According to r²SCAN, NbNi4Co in F-43m has a magnetic moment of 0.36 μB/atom.
According to r2SCAN+rVV10, ordered ScCo₂Sn₀.₅Ge₀.₅ in P4/nmm has a magnetic moment of 0.26 μB/atom.
At the OFR2 level, Ca2MnO3 in Immm (+1.2% uniaxial strain along [010]) shows a magnetic moment of 0.00 μB/atom.
According to optB88-vdW, C₆H₈Cl₆Cu₂N₄ in P-1 (remark: not the ground state) has a magnetic moment of 0.08 μB/atom.
At the r²SCAN level, Co₆PtMn₅ in Cmmm shows a magnetic moment of 2.25 μB/atom.
At the AM05 level, Ir₄Fe₃Si in I4/mmm shows a magnetic moment of 0.00 μB/atom.
According to HSE06, Al₄Ni₂CuMn in P4/mmm has a magnetic moment of 0.39 μB/atom.
At the LDA level, Hf₃VS₄Te₄ in P3m1 (+1.2% [11-20]/[0001] shear strain) shows a magnetic moment of 0.10 μB/atom.
According to v2-sregTM, EuPd5 in P6/mmm (on the lattice of EuNi5) has a magnetic moment of 1.09 μB/atom.
At the PBEsol+SOC level, Fe₄ULiSb₄ in Cmmm shows a magnetic moment of 1.12 μB/atom.
At the WC level, L10 NiFe (under 2 GPa) shows a magnetic moment of 1.55 μB/atom. Experimentally, Fe0.5Ni0.5 (alloy, Fm-3m) at ambient pressure has a saturation moment per atom of 1.69 μB (experimental value quoted from Swartzendruber et al.).
At the GGA-PBEsol level, Ni₃Pd₂PtMnFe in Pm (under 4.5 GPa) shows a magnetic moment of 1.16 μB/atom.